{"formula": "Mn7Os3", "sg": "P21", "xc": "DFT-r2SCAN", "largest atomic moment [μB]": 3.80, "magnetisation [T]": 0.00, "size of the spin polarisation at Fermi level [%]": 0.00, "lead of parallel spins over the best other order [meV per magnetic atom]": -216}
{"formula": "Cr3Si4", "sg": "I4/mmm", "xc": "DFT-PBEsol", "largest atomic moment [μB]": 1.09, "magnetisation [T]": 0.00, "size of the spin polarisation at Fermi level [%]": 0.00, "lead of parallel spins over the best other order [meV per magnetic atom]": -25}
{"formula": "Mn2NbS6", "sg": "R-3", "xc": "r2SCAN+rVV10", "remark": "the magnetic order is undecided", "largest atomic moment [μB]": 2.67, "magnetisation [T]": 0.35, "size of the spin polarisation at Fermi level [%]": 100, "lead of parallel spins over the best other order [meV per magnetic atom]": 1}
{"formula": "Dy2FeN3", "sg": "Immm", "xc": "r2SCAN+U", "remark": "4f moments left out", "largest atomic moment [μB]": 2.47, "magnetisation [T]": 0.00, "lead of parallel spins over the best other order [meV per magnetic atom]": -149}
{"formula": "Ti2MnOs", "sg": "Fm-3m", "xc": "DFT-r2SCAN", "largest atomic moment [μB]": 1.72, "magnetisation [T]": 0.14, "size of the spin polarisation at Fermi level [%]": 73, "lead of parallel spins over the best other order [meV per magnetic atom]": 96}
{"formula": "double perovskite Ca2CrSbO6", "xc": "r2SCAN+U", "largest atomic moment [μB]": 2.44, "magnetisation [T]": 0.30, "lead of parallel spins over the best other order [meV per magnetic atom]": 3, "experiment": "ordered moment 2.6 μB (for Cr, low-temperature neutron powder diffraction), saturation moment per atom 0.236 μB (powder, 5 K, magnetometry)"}
{"formula": "Mg32MoPt16Sn15", "sg": "P1", "xc": "DFT-r2SCAN", "largest atomic moment [μB]": 1.97, "magnetisation [T]": 0.00, "size of the spin polarisation at Fermi level [%]": 0.00}
{"formula": "DyMg2Cr3S8", "sg": "R-3m", "xc": "r2SCAN+rVV10", "remark": "4f moments left out", "largest atomic moment [μB]": 2.78, "magnetisation [T]": 0.00, "lead of parallel spins over the best other order [meV per magnetic atom]": -3}
{"formula": "Gd2Ni3Si", "sg": "R-3m", "xc": "r2SCAN+rVV10", "remark": "the magnetic order is undecided", "largest atomic moment [μB]": 7.08, "magnetisation [T]": 0.00, "size of the spin polarisation at Fermi level [%]": 0.00, "lead of parallel spins over the best other order [meV per magnetic atom]": -2}
{"formula": "In6ReO12", "sg": "R-3", "xc": "DFT-r2SCAN", "remark": "the magnetic order is undecided", "largest atomic moment [μB]": 0.44, "magnetisation [T]": 0.05, "lead of parallel spins over the best other order [meV per magnetic atom]": -1}
{"formula": "CoPd6Cu", "sg": "Fm-3m", "xc": "DFT-r2SCAN", "largest atomic moment [μB]": 2.29, "magnetisation [T]": 0.40, "size of the spin polarisation at Fermi level [%]": 51, "lead of parallel spins over the best other order [meV per magnetic atom]": 29}
{"formula": "Cs24Cr7NbO28", "sg": "P1", "xc": "DFT-HSE06", "remark": "the magnetic order is undecided", "largest atomic moment [μB]": 2.15, "magnetisation [T]": 0.02, "lead of parallel spins over the best other order [meV per magnetic atom]": -19}
{"formula": "ReAl15C8", "sg": "P3m1", "xc": "DFT-r2SCAN", "remark": "the magnetic order is undecided", "largest atomic moment [μB]": 0.38, "magnetisation [T]": 0.03, "size of the spin polarisation at Fermi level [%]": 6, "lead of parallel spins over the best other order [meV per magnetic atom]": 0.0}
{"formula": "Gd3YO6", "sg": "Ia-3", "xc": "DFT-r2SCAN", "largest atomic moment [μB]": 6.85, "magnetisation [T]": 0.00, "lead of parallel spins over the best other order [meV per magnetic atom]": -4}
{"formula": "MgNi4O8", "sg": "R-3m", "xc": "r2SCAN+U", "largest atomic moment [μB]": 1.70, "magnetisation [T]": 0.00, "lead of parallel spins over the best other order [meV per magnetic atom]": -5}
{"formula": "SrCe2Cu4Ge4", "sg": "Immm", "xc": "r2SCAN+rVV10", "largest atomic moment [μB]": 0.88, "magnetisation [T]": 0.00, "size of the spin polarisation at Fermi level [%]": 0.00, "lead of parallel spins over the best other order [meV per magnetic atom]": -7}